{"formula": "VWN2", "sg": "Pmm2", "xc": "PET-OMat-S (machine-learned potential)", "formation energy [eV/atom]": -0.79}
{"formula": "LaScAl2O6", "sg": "R32", "xc": "r2SCAN+D3(BJ)-ATM", "volume [Å³/atom]": 10.2}
{"formula": "ordered Hf0.5Zr0.5S1.5Se0.5", "sg": "#156", "xc": "rev-vdW-DF2", "calculated band gap [eV]": 0.42}
{"formula": "Cl3 In1", "case": "sheet, using the InBr3 cell parameters", "xc": "PBEsol", "remark": "doubtful", "hole mass (harmonic mean over directions) [m_e]": 5.662}
{"formula": "AsAl2BN4", "sg": "Pm", "xc": "PBE", "mean distance from the As site to its 4 nearest neighbours [Å]": 2.065}
{"formula": "Li1 Lu1 O2", "sg": "#166", "xc": "PET-MAD-S 1.6+D3(BJ) (machine-learned potential)", "remark": "without LO-TO splitting", "highest zone-center phonon [cm-1]": 511}
{"formula": "Al1 Ge1 Ti3", "sg": "#221", "xc": "PBEsol", "density of states within about 0.2 eV of the Fermi level [states/eV per atom]": 0.928}
{"formula": "Cl3 Na2 P3 Ta2", "sg": "#38", "xc": "PBEsol", "density of states within about 0.2 eV of the Fermi level [states/eV per atom]": 0.420}
{"formula": "In1 O3 Sc1", "sg": "#161", "case": "biaxially strained by -0.75% in the (10-10) plane", "xc": "PET-OMAD-S+D3(BJ) (machine-learned potential)", "volume [Å³/atom]": 11.9}
{"formula": "Fe6Al2C", "sg": "P4/mmm", "xc": "PBEsol", "formation energy [eV/atom]": -0.22}
{"formula": "Ba2 O9 Sn3 Sr1", "sg": "#164", "xc": "MACE-MPA-0 (machine-learned potential)", "lowest optical phonon at the zone centre (negative if imaginary) [cm⁻¹]": -92.25}
{"formula": "4H-SiC", "case": "biaxially strained by +1.5% in the (0001) plane", "xc": "HSE06@PBE", "calculated band gap [eV]": 3.13, "experiment": "unstrained SiC (4H, P63mc): band gap 3.26 eV (below 5 K)"}
{"formula": "ordered PtSi0.25Sn0.75", "sg": "#6", "xc": "r2SCAN", "mean distance from the Sn site to its 8 nearest neighbours [Å]": 2.880}
{"formula": "antiperovskite Sc3InN", "sg": "Pm-3m", "case": "-1.5% biaxial strain in the (001) plane", "xc": "PET-MAD-S 1.6 (machine-learned potential)", "remark": "without LO-TO splitting", "highest zone-center phonon [cm-1]": 489}
{"formula": "wurtzite ZnSe", "xc": "Stillinger-Weber (force field)", "volume [Å³/atom]": 22.8, "experiment": "volume 22.39 Å³/atom (diffraction)"}
{"formula": "CoIrAl2", "sg": "Fm-3m", "case": "on the lattice of LiIrAl2", "xc": "PBE", "mean distance to the nearest neighbour [Å]": 2.615, "mean distance from the Co site to its 8 nearest neighbours [Å]": 2.615}
{"formula": "Bi1 In2 Sb1", "sg": "#11", "case": "biaxially strained by +2.4% in the (001) plane", "xc": "PBE", "volume [Å³/atom]": 31.8}
{"formula": "I1 Tl1", "case": "sheet, both in-plane lattice constants changed by +2%", "xc": "PBE", "remark": "without LO-TO splitting", "highest zone-center phonon [cm-1]": 87}
{"formula": "C3 Nb1 Ta2", "sg": "#38", "xc": "SevenNet-0 (machine-learned potential)", "bulk modulus [GPa]": 265}
{"formula": "Cu1 Fe1 O6 Sr2", "sg": "#225", "case": "uniaxially strained by +2.4% along [111]", "xc": "PBEsol", "lattice constant a [Å]": 7.641, "density [g/cm³]": 5.820, "mean distance to the nearest neighbour [Å]": 2.033, "shortest distance from Sr to its first shell of neighbours [Å]": 2.674, "longest distance from Sr to its first shell of neighbours [Å]": 2.741}
{"formula": "Na2 O1", "sg": "#225", "case": "under +3% shear between [001] and [110]", "xc": "HSE06@PBE", "calculated band gap [eV]": 3.48}
{"formula": "SnSe", "sg": "Cmcm", "xc": "LDA (VWN)", "remark": "doubtful", "hole mass (harmonic mean over directions) [m_e]": 0.125, "experiment": "SnSe (orthorhombic, Pnma): hole mass 0.15 m_e (density-of-states)"}
{"formula": "Pb1 S1 Se1 Sn1", "sg": "#10", "xc": "PBEsol", "volume [Å³/atom]": 26.0}
{"formula": "ordered Ta0.5Nb0.5MoAs2", "sg": "#6", "case": "biaxially strained by -3.6% in the (001) plane", "xc": "PBEsol", "density of states within about 0.2 eV of the Fermi level [states/eV per atom]": 0.552}